Calculated properties

Task: estimate the rigid-ion Morse (force field) result for Ca2SnZrO6 (Fm-3m) (at 5 GPa).
Answer: lowest optical phonon at the zone centre (negative if imaginary) -226.3 cm⁻¹

Q: What does GLLB-SC give for Ga5AlP6 (P3m1)?
A: The calculated band gap is 2.61 eV.

Q: What does PET-OMat-S (machine-learned potential) give for HfWAl (P-6m2)?
A: The lowest optical phonon at the zone centre (negative if imaginary) is -90.27 cm⁻¹.

Q: What does GLLB-SC give for ZrPN3 (Amm2)?
A: The mean electron mass is 0.60 m_e.

Experimentally, NbNi3 (Pmmn) has a volume of 12.32 Å³/atom (diffraction).
Q: What does DFT-r2SCAN give for D0a NbNi3?
A: The volume is 12.1 Å³/atom.

Q: What does revTPSS give for Ti5Al2C3 MAX phase (under biaxial strain of +3% in the (0001) plane)?
A: The density of states within about 0.2 eV of the Fermi level is 0.314 states/eV per atom.

Q: What does SCAN give for TiSiO4 (P2, no. 3) (-3.6% [010] uniaxial strain, lateral dimensions fixed) (remark: doubtful)?
A: The hole mass (harmonic mean over directions) is 2.265 m_e.

Task: estimate the MACE-MPA-0 (machine-learned potential) result for VNb2TaC4 (R3m, no. 160) (+1.5% [0001] uniaxial strain, lateral dimensions fixed).
Answer: energy relative to the unstrained cell 3.764 meV/atom and uniaxial stress, positive in tension 7.363 GPa

Task: estimate the DFT-PBEsol result for GeSi3O8 (Immm, no. 71) (strained +2.25% in shear between [010] and [100]).
Answer: calculated band gap 3.81 eV

Q: What does EAM (force field) give for PtAu (R-3m)?
A: The volume is 16.0 Å³/atom.

Q: What does DFT-HSE06 give for Cs2CuLaCl6 (Fm-3m, no. 225) (under an applied pressure of 2 GPa)?
A: The calculated smallest direct gap is 4.260 eV.

Q: What does DFT-PBEsol give for Cd3SSeTe (P3m1, no. 156) (under biaxial strain of +3% in the (0001) plane)?
A: The lowest optical phonon at the zone centre (negative if imaginary) is 31.09 cm⁻¹.